First-principles data

Within DFT (PBEsol), Mg5CdTe2SSe3 in Pmm2 is found to have a volume per atom of 22.0 Å3/atom.
CuAl2-type Ta<sub>2</sub>Ni ((001)-plane biaxial strain: +3%, cell clamped out of plane) was studied in DFT (PBEsol), where its density of states N(E) averaged over approximately E<sub>F</sub> ± 0.2 eV equals 0.990 states/eV per atom, its energy difference ΔE with respect to the unstrained lattice equals 43.83 meV/atom and its average of the two in-plane principal stresses (tension taken as positive) equals 14.36 GPa.
Within PBEsol+DMFT, tetragonal intermetallic MnRh<sub>2</sub>Al<sub>3</sub> in P4/mmm, no. 123 (ε<sub>biax</sub> = -1.5% in the (001) plane) is found to have a largest screened d-shell local moment in the paramagnetic phase of 2.456 Bohr magnetons and a largest unscreened (instantaneous) d-shell local moment of 2.888 Bohr magnetons.
In experiments on Si0.75Ge0.25 (diamond-type random alloy, Fd-3m), the highest zone-centre phonon is 502 cm⁻¹ (film, 300 K, Raman scattering). tetragonal GeSi<sub>3</sub> in I-42d, no. 122 (+3% [100] uniaxial strain, lateral dimensions fixed) was studied in GFN1-xTB (tight binding) (remark: without LO-TO splitting), where its ω<sub>max</sub>(Γ) equals 410 cm-1.
Within PET-MAD-S 1.6 (machine-learned potential), hexagonal V<sub>4</sub>InSnC<sub>2</sub> (vanadium indium tin carbide) in P-6m2, no. 187 is found to have a single-crystal elastic constant C44 of 95.01 GPa, a Hill-averaged Poisson ratio of 0.255, a polycrystalline P-wave velocity of 5.922 km/s, a speed of sound (shear waves, polycrystal) of 3.397 km/s and a Θ<sub>D</sub> (elastic) of 473.3 K.
cubic SrCaAuSb (strontium calcium gold antimonide) in F-43m, no. 216 was studied in DFT (PBEsol), where its theoretical energy gap equals 0.39 eV.
In2BAlAs4 in R3m was studied in hybrid DFT (HSE06), where its density of states N(E) averaged over approximately E<sub>F</sub> ± 0.2 eV equals 0.028 states/eV per atom.
monoclinic intermetallic Sr<sub>2</sub>CaIn<sub>3</sub>Bi<sub>6</sub> in C2/m, no. 12 was studied in PET-OMat-S (machine-learned potential), where its lowest zone-center optical phonon frequency (negative if imaginary) equals 17.77 cm-1.